monoclinic Al₂Cd₂InScO₈ (Pm)
functional: HSE06+D3(BJ)-ATM
theoretical band-gap energy: 3.01 eV

trigonal ZrSiC₂ (P3m1)
functional: HSE06@PBE
theoretical band-gap energy: 1.90 eV

tetragonal HfPbO₂S (P4/mmm), at p = 9 GPa
functional: DFT-HSE06
theoretical band-gap energy: 1.77 eV

hexagonal antimony selenide (P6₁)
functional: DFT-PBEsol
theoretical band-gap energy: 0.78 eV
experiment: Sb2Se3 (orthorhombic, Pnma): band gap = 1.2 eV (0 K, approximate)

orthorhombic AlGa₂B₂N₅ (Imm2), -3.6% biaxial (001) strain at constant perpendicular cell length
functional: HSE06@PBE
theoretical band-gap energy: 4.03 eV

monoclinic AlCuAg₂ (Cm), ordered Cm structure with 100% unlike-atom pairs
functional: DFT-PBEsol
theoretical band-gap energy: 0.00 eV

orthorhombic Pt₃Ru₅ (Pmm2), -1% [100] uniaxial strain
functional: DFT-PBE
theoretical band-gap energy: 0.00 eV

portlandite (CaH₂O₂), (0001) in-plane biaxial strain of -0.75%
functional: GW (G0W0 from LDA)
theoretical band-gap energy: 7.02 eV

α-gallium oxide
functional: HSE06@PBE
theoretical band-gap energy: 4.39 eV
experiment: band gap = 5.1 eV (α, corundum)

rhombohedral Al₂YLaO₆ (R32), +1.5% biaxial (10-10) strain at constant perpendicular cell length
functional: PBE0@PBE
remark: doubtful: the cells may differ in a second way, such as a distortion that only some of them made, so their differences needn't come from the stated change
theoretical band-gap energy: 6.92 eV

rhombohedral AlBiScLaO₆ (R3)
functional: GW (G0W0 from PBE)
theoretical band-gap energy: 3.62 eV

cubic indium arsenide (F-43m), (110) in-plane biaxial strain of +3%
functional: WC
theoretical band-gap energy: 0.00 eV
experiment: unstrained InAs (cubic, F-43m): band gap = 0.36 eV (300 K)

hexagonal zinc telluride (P6₄22)
functional: DFT-PBEsol
theoretical band-gap energy: 0.19 eV
experiment: ZnTe (F-43m): band gap = 2.26 eV (bulk)

HfZrNi6 (P-6m2)
functional: r2SCAN+rVV10
theoretical band-gap energy: 0.00 eV

hexagonal AuLi₂P (P6₃/mmc), (0001) in-plane biaxial strain of -1.2%
functional: DFT (LDA)
theoretical band-gap energy: 0.00 eV

rhombohedral AlInO₃ (R32), +3% [1-100] uniaxial strain, lateral dimensions fixed
functional: HSE06@PBE
theoretical band-gap energy: 3.85 eV

cubic perovskite potassium tantalate
functional: PBE0
theoretical band-gap energy: 4.26 eV
experiment: band gap = 3.4 eV

orthorhombic GaAlIn₂P₃As (Amm2)
functional: DFT-r2SCAN
theoretical band-gap energy: 1.15 eV

CrWSn₂S₈, nanosheet
functional: DFT-PBEsol
theoretical band-gap energy: 0.00 eV

trigonal Sn₄TaS₁₀ (P-3m1), +0.8% [1-100] uniaxial strain
functional: DFT (LDA)
theoretical band-gap energy: 0.00 eV

trigonal Zn₂MgO₃ (P3m1), (0001) in-plane biaxial strain of +2.25%
functional: PBE0@PBE
theoretical band-gap energy: 3.60 eV
experiment: Zn2MgO3 (alloy, P63mc): band gap = 3.99 eV (film, optical transmission)

rhombohedral NbTiCN (R3m)
functional: LDA (VWN)
theoretical band-gap energy: 0.00 eV

tetragonal InKSe₂ (I-42d), (001) in-plane biaxial strain of +2%
functional: PBE+D3
theoretical band-gap energy: 1.26 eV
experiment: InKSe2 (C2/c): optical gap = 2.71 eV (at an unstated temperature, from a Tauc plot of absorption, on a film)

Mg2Zn3O5 (R3m), -3% uniaxial strain along [0001]
functional: mBJ
theoretical band-gap energy: 3.12 eV
experiment: Zn0.6Mg0.4O (alloy, wurtzite, P63mc): optical gap = 4.35 eV (film, 298 K, direct-gap plot, excitonic edge, barrier layer, optical transmittance)